Al6Ru3Ti in Amm2, no. 38 by DFT (r2SCAN) → calculated energy band gap 0.00 eV
Ga2TeSe in P-3m1, -1% biaxial strain in the (0001) plane by DFT (LDA) → calculated energy band gap 0.45 eV [measured: GaTe0.5Se0.5 (alloy, monoclinic, C2/m): band gap = 1.8 eV (nanostructure, photoluminescence)]
SrCeH6 in R-3m by DFT-PBEsol → calculated energy band gap 0.00 eV
NbSi8Ti4Zr3 in Pmm2, no. 25, -0.8% biaxial strain in the (001) plane by DFT-PBE → calculated energy band gap 0.00 eV
α-lead(II) oxide by hybrid DFT (HSE06) → calculated energy band gap 1.99 eV [measured: band gap = 1.94 eV (300 K, optical absorption)]
Mg4S2SeTe in P3m1 by DFT-PBEsol → calculated energy band gap 1.37 eV
O2SnZn in Pmma, no. 51 by hybrid DFT (HSE06) → calculated energy band gap 0.68 eV
zinc-blende AlP in F-43m by hybrid DFT (HSE06) → calculated energy band gap 2.30 eV [measured: band gap = 2.45 eV (300 K, indirect absorption edge)]
Al4Co in I4/m, no. 87, +1.6% uniaxial strain along [001], other dimensions held by DFT (LDA) → calculated energy band gap 0.00 eV
S7SeTi4 in Pm, no. 6, on the lattice of Sn4S7Se by PBE+D3(BJ) → calculated energy band gap 0.50 eV
Cu2MoSe6Sn in R3, no. 146 by RPBE → calculated energy band gap 0.00 eV
4H-silicon carbide in P63mc, no. 186, +4.5% biaxial strain in the (0001) plane by HSE06@PBE → calculated energy band gap 2.75 eV [measured: unstrained SiC (4H, P63mc): band gap = 3.3 eV (indirect)]
stishovite (silica) in P42/mnm, no. 136, at 4 GPa by PBE0@PBE → calculated energy band gap 8.65 eV [measured: SiO2 (P42/mnm) at ambient pressure: optical gap = 8.75 eV (single crystal, 290 K, optical absorption threshold)]
SrMgF4 in P4/mmm by DFT-PBEsol → calculated energy band gap 5.49 eV
HfNb2VO8 in Cmmm by optB86b-vdW → calculated energy band gap 0.00 eV
SSe3SnZr in P3m1, no. 156, +2% biaxial strain in the (0001) plane by GW (G₀W₀@PBE) → calculated energy band gap 0.99 eV